At the DFT-PBEsol level, Ba₂Cl₃F (Pmc2₁, no. 26) shows a formation energy of -2.95 eV per atom.

According to HSE06@PBE, hexagonal yttria (P3̄m1, no. 164) (under +1% of biaxial strain in the (0001) plane) has a calculated widest gap near the Fermi level of 5.828 eV and a calculated gap between filled and empty levels of 5.828 eV. In the lab, unstrained Y2O3 (Ia-3) shows an optical gap of 5.61 eV (polycrystal, Tauc analysis of the UV absorption edge).

According to optB88-vdW, the TaNbFe₄Al₂(112̄0) surface (R3̄m, no. 166) (4.2 Å film) (remark: doubtful) has a work function of 4.38 eV.

At the MACE-MPA-0+D3(BJ) (machine-learned potential) level, NaLiN₂O₆ (R3̄, no. 148) shows a transverse speed of sound in a polycrystal of 2.998 km/s and an elastic Debye temperature of 444.4 K.

According to HSE06@PBE, the orthorhombic perovskite barium zirconium sulfide(100) surface (14.2 Å film) has a calculated smallest direct gap of 2.282 eV. Experiment gives bulk BaZrS3 (perovskite, Pnma) a band gap of 1.73 eV (direct, UV-Vis and photoluminescence).

At the DFT-r2SCAN level, AlIn₂GaP₃As (P1, no. 1) shows a mean distance from Al to its 4 nearest neighbours of 2.407 Å.

According to PET-OMat-S (machine-learned potential), MnNiS2 (R-3m) has an elastic constant C44 of 43.09 GPa, a Poisson's ratio (Hill average) of 0.292, a longitudinal speed of sound in a polycrystal of 5.188 km/s, a transverse speed of sound in a polycrystal of 2.814 km/s and an elastic Debye temperature of 383.1 K.

According to DFT-PBE, Si_Al in VCr₂AlO₆ (R3, no. 146) (1 in 4) (remark: not the ground state) has a net spin moment of the cell of 33 μB and a largest spin moment on one atom of 2.480 μB.

According to DFT-PBE, the (10-10) surface of InAlSe3 (R32) (3.9 Å film) has a surface energy of 0.04 J/m².

At the DFT-HSE06 level, Hg2ZnS2Se (P3m1) shows a calculated smallest direct gap of 0.444 eV.

According to DFT-PBEsol, the Ni₃Sn₄(001) surface (C2/m, no. 12) (5.0 Å film) has a mean distance to the nearest neighbour of 2.526 Å, a distance between the film's outermost nuclei of 2.974 Å and a shortest distance between two atoms of 2.503 Å.

According to DFT-PBE, the (110) surface of CoPtAl2 (P4/mmm) (4.2 Å film) has a surface energy of 1.55 J/m².

At the PBEsol+D3(BJ) level, the GaAlPSb(112̄0) surface (P3m1, no. 156) (12.3 Å film) shows an electron affinity of 4.06 eV.

According to HSEsol, the (100) surface of InGaAl2N4 (I-4) (11.4 Å film) has a calculated smallest direct gap of 1.244 eV.

At the DFT-r2SCAN level, the Sc₂In₂AlN₅(100) surface (C2/m, no. 12) (9.1 Å film) shows a mean distance to the nearest neighbour of 2.116 Å, a distance between the film's outermost nuclei of 8.184 Å and a shortest distance between two atoms of 1.871 Å.

According to MS2, Y₂ZnCu (Fm3̄m, no. 225) has a volume of 21.4 Å³ per atom.